Simulation summary

formula & symmetry & functional & result & experimental value \\
\hline
RaPbF4 & P4/nmm & r2SCAN+rVV10 & m_e* in the ab plane 0.43 m_0; electron effective mass along the c axis 13 m_0 & - \\
Ni7Pt5 & P2 & r²SCAN & cell volume per atom 12.9 Å³/atom & - \\
NbPt9In2 & P4/mmm & r²SCAN & L* value 84; CIE a* -2; CIE b* 3; C*_ab 4 & - \\
Ca3Fe2W2O12 & Pm & r2SCAN+U & hole effective mass along [010] 1.8 m_0; hole eff. mass (9° from a) 4.9 m_0; m_h* (9° from c*) 12 m_0 & - \\
FeI2F2 & Cmmm & r2SCAN+U+rVV10 & density of states at the Fermi level with spin-orbit coupling 0.12 per eV per atom & - \\
La11Cu4Al9 & Cmmm & r²SCAN & number of electrons in occupied 3p states per Al atom 2.1; E_F-referenced center of mass of the occupied Al 3p partial DOS -1.65 eV & - \\
Fe3CoPt4 & Pmma & r²SCAN & shortest Fe–Pt distance 2.61 Å; shortest Co–Pt distance 2.66 Å & - \\
RbTiVBr6 & C2/c & r2SCAN+U+rVV10 & effective electron mass at 3° to the a* axis 8.6 m_0 & - \\
CsHgVBr6 & C2 & r2SCAN+U+rVV10 & electron effective mass m_e* along the b direction 8.9 m_0; effective electron mass at 13° to the a* axis 15 m_0 & - \\
TbCu4Ag & F-43m & r²SCAN & reflectivity for light of wavelength 450 nm 52 %; reflectivity for light of wavelength 550 nm 61 %; reflectivity for light of wavelength 633 nm 58 %; reflectivity for light of wavelength 650 nm 57 % & - \\
HfPdAuGa & F-43m & r²SCAN & number of electrons in occupied 5d states per Hf atom 3.0; E_F-referenced center of mass of the occupied Hf 5d partial DOS -3.20 eV; number of electrons in occupied 4d states per Pd atom 9.3; E_F-referenced center of mass of the occupied Pd 4d partial DOS -3.52 eV; number of electrons in occupied 5d states per Au atom 9.5; E_F-referenced center of mass of the occupied Au 5d partial DOS -5.72 eV & - \\
NaMnSeS & Pmmn & r²SCAN & ΔE_f -1.08 eV/atom & - \\
Remeika phase La3Ir4Sn13 & - & r²SCAN & density of states at the Fermi level with spin-orbit coupling 0.35 per eV per atom & - \\
La2Pt2Au & P4/mbm & r²SCAN & real relative permittivity (n² − k²) at 633 nm -1.9; imaginary part of the dielectric function at 633 nm 13 & - \\
BaAgZnIn2 & Imm2 & r²SCAN & V_zz at the Ba nucleus -2.38 ×10²¹ V/m²; η_Q(Ba) 0.99; magnitude of the Ba quadrupole coupling constant 13.6 MHz; highest nuclear quadrupole resonance frequency of barium 7.81 MHz; V_zz at the Ag nucleus 3.01 ×10²¹ V/m²; η_Q(Ag) 0.31 & - \\
Ba2YCrO6 & Fm-3m & r2SCAN+U & mean Bader charge on barium atoms 1.58 e; mean Bader charge on yttrium atoms 2.17 e; mean Bader charge on chromium atoms 2.23 e; mean Bader charge on oxygen atoms -1.26 e & - \\
Sc2SbSe & Pmmn & r²SCAN & V_zz at the Sc nucleus -2.70 ×10²¹ V/m²; η_Q(Sc) 0.02; magnitude of the Sc quadrupole coupling constant 14.4 MHz; highest nuclear quadrupole resonance frequency of scandium 3.08 MHz; V_zz at the Sb nucleus 1.77 ×10²¹ V/m²; η_Q(Sb) 0.56 & - \\
C15H18O4S & P-1 & r2SCAN+rVV10 & V_zz at the S nucleus -1.26 ×10²¹ V/m²; η_Q(S) 0.56; magnitude of the S quadrupole coupling constant 2.12 MHz; highest nuclear quadrupole resonance frequency of sulfur 1.11 MHz & - \\
Tm(OH)2Cl & Pnma & r2SCAN+rVV10 & cell volume per atom 11.2 Å³/atom & volume 11.57 Å³/atom (140 K, diffraction) \\
V2Ni8Ge & C2/m & r²SCAN & bare intraband plasma frequency ħω_p 2.54 eV; smallest principal Drude plasma energy ħω_p 2.30 eV; energy of the lowest-lying plasmon 13.99 eV; quasi-static Q_LSPR (−ε_1/ε_2) at 633 nm 0.07; total solar absorptance of an opaque surface 35 %; visible light transmittance of a 10 nm film 13 % & - \\
cobalt(III) phosphate (CoPO4) & Pna21 & r2SCAN+U & spacing between the uppermost valence band and the next one of like spin 0.00 eV & - \\
Li2AgSb & F-43m & r²SCAN & energy separation between the two highest valence bands 0.00 eV & - \\
Cs2Na2P2Se6 & C2/m & HSE & calculated band gap 2.36 eV & - \\
NaCa2IO6 & P21/c & r²SCAN & shear modulus 51.7 GPa; Young's modulus 130 GPa; ν 0.25; ρ_calc 4.27 g cm⁻³; B 87.6 GPa; universal anisotropy 0.20 & - \\